Calculated properties

CrSn₄Ti (space group P6₂22, no. 180) by r2SCAN => site magnetic moment (max.) 3.31 μB, magnetization 0.00 T, magnitude of the spin polarisation P at the Fermi energy 0.00 %, lowest energy among non-FM spin configurations, referenced to FM -52 meV per magnetic atom
HMnO₅Rh₂ (space group P-6m2, no. 187) by r²SCAN+rVV10 (remark: the magnetic order is undecided) => site magnetic moment (max.) 2.89 μB, magnetization 0.00 T
LuScCr4Si4 (space group P4/mmm) by PBEsol => site magnetic moment (max.) 1.45 μB, magnetization 0.00 T, magnitude of the spin polarisation P at the Fermi energy 0.00 %, lowest energy among non-FM spin configurations, referenced to FM -64 meV per magnetic atom
Al₂FeNiS₅ (space group R3m, no. 160) by r²SCAN+rVV10 (remark: the magnetic order is undecided) => site magnetic moment (max.) 3.27 μB, magnetization 0.08 T, magnitude of the spin polarisation P at the Fermi energy 22 %
AgFe₅Se₂ (space group Amm2, no. 38) by r²SCAN+rVV10 (remark: the magnetic order is undecided) => site magnetic moment (max.) 3.22 μB, magnetization 0.00 T, magnitude of the spin polarisation P at the Fermi energy 0.00 %, lowest energy among non-FM spin configurations, referenced to FM 0.0 meV per magnetic atom
Sn2VO4 (space group P42/mbc) by r²SCAN+U+rVV10 => site magnetic moment (max.) 0.86 μB, magnetization 0.00 T, lowest energy among non-FM spin configurations, referenced to FM -9.3 meV per magnetic atom
Nd2Zr3N3 (space group P3m1) by r2SCAN (remark: 4f moments left out; the magnetic order is undecided) => site magnetic moment (max.) 0.15 μB, magnetization 0.04 T, magnitude of the spin polarisation P at the Fermi energy 31 %, lowest energy among non-FM spin configurations, referenced to FM 2 meV per magnetic atom
CrO₇RuSb (space group C2, no. 5) by r²SCAN+U+rVV10 (remark: the magnetic order is undecided) => site magnetic moment (max.) 2.09 μB, magnetization 0.24 T, magnitude of the spin polarisation P at the Fermi energy 40 %, lowest energy among non-FM spin configurations, referenced to FM -23.6 meV per magnetic atom
Ba₂MoN₂ (space group R-3, no. 148) by r2SCAN => site magnetic moment (max.) 0.02 μB, magnetization 0.00 T, magnitude of the spin polarisation P at the Fermi energy 0.00 %
Fe₄GaGeMoTa (space group P4/mmm, no. 123) by r2SCAN => site magnetic moment (max.) 1.97 μB, magnetization 0.00 T, magnitude of the spin polarisation P at the Fermi energy 0.00 %, lowest energy among non-FM spin configurations, referenced to FM -211 meV per magnetic atom
BiNi₂O₆Ti (space group Pnma, no. 62) by r²SCAN+U+rVV10 => site magnetic moment (max.) 1.69 μB, magnetization 0.00 T, lowest energy among non-FM spin configurations, referenced to FM -2 meV per magnetic atom
In₂O₆Ru (space group P2/c, no. 13) by r2SCAN => site magnetic moment (max.) 0.84 μB, magnetization 0.00 T, lowest energy among non-FM spin configurations, referenced to FM -63 meV per magnetic atom
Co₂Cu₂Pt (space group Pmma, no. 51) by r2SCAN (remark: the magnetic order is undecided) => site magnetic moment (max.) 2.05 μB, magnetization 0.75 T, magnitude of the spin polarisation P at the Fermi energy 52 %, lowest energy among non-FM spin configurations, referenced to FM 0.0 meV per magnetic atom
Ge₂LaO₂₄Sr₇V₆ (space group R-3m, no. 166) by PBEsol (remark: the magnetic order is undecided) => site magnetic moment (max.) 0.67 μB, magnetization 0.00 T, magnitude of the spin polarisation P at the Fermi energy 0.00 %, lowest energy among non-FM spin configurations, referenced to FM -3 meV per magnetic atom
FePtSi₂ (space group Pmn2₁, no. 31) by r2SCAN => site magnetic moment (max.) 1.65 μB, magnetization 0.00 T, magnitude of the spin polarisation P at the Fermi energy 0.00 %, lowest energy among non-FM spin configurations, referenced to FM -28 meV per magnetic atom
GeMnTi₆ (space group P2₁/m, no. 11) by r2SCAN => site magnetic moment (max.) 3.52 μB, magnetization 0.00 T, magnitude of the spin polarisation P at the Fermi energy 0.00 %, lowest energy among non-FM spin configurations, referenced to FM -22 meV per magnetic atom
Nb₂O₆Ti (space group P321, no. 150) by r2SCAN => site magnetic moment (max.) 0.57 μB, magnetization 0.23 T, magnitude of the spin polarisation P at the Fermi energy 98 %
B₂Fe₃Mn (space group Fmm2, no. 42) by r2SCAN => site magnetic moment (max.) 2.63 μB, magnetization 2.01 T, magnitude of the spin polarisation P at the Fermi energy 24 %, lowest energy among non-FM spin configurations, referenced to FM 85 meV per magnetic atom
Mn₂₃Ni₇O₄₀ (space group P-1, no. 2) by r²SCAN+U => site magnetic moment (max.) 3.97 μB, lowest energy among non-FM spin configurations, referenced to FM -28 meV per magnetic atom
Fe₄O₉W₂ (space group Cc, no. 9) by r²SCAN+U (remark: the magnetic order is undecided) => site magnetic moment (max.) 3.37 μB, magnetization 0.00 T, lowest energy among non-FM spin configurations, referenced to FM -31 meV per magnetic atom
Ba3Cu2O5 (space group Immm) by r2SCAN => site magnetic moment (max.) 0.44 μB, magnetization 0.00 T, lowest energy among non-FM spin configurations, referenced to FM -70 meV per magnetic atom
PdSb₃V₃ (space group C2/c, no. 15) by r²SCAN+rVV10 => site magnetic moment (max.) 2.06 μB, magnetization 0.09 T, magnitude of the spin polarisation P at the Fermi energy 29 %
BrHMnS (space group P3m1, no. 156) by r²SCAN+rVV10 => site magnetic moment (max.) 4.35 μB, magnetization 0.00 T, lowest energy among non-FM spin configurations, referenced to FM -20 meV per magnetic atom
LiCrO₂ (lithium chromium oxide) (space group C2/c, no. 15) by r²SCAN+U => site magnetic moment (max.) 2.37 μB, magnetization 0.00 T, lowest energy among non-FM spin configurations, referenced to FM -52 meV per magnetic atom; vs experiment: LiCrO2 (R-3m): ordered moment 2.68 μB (for Cr, neutron diffraction)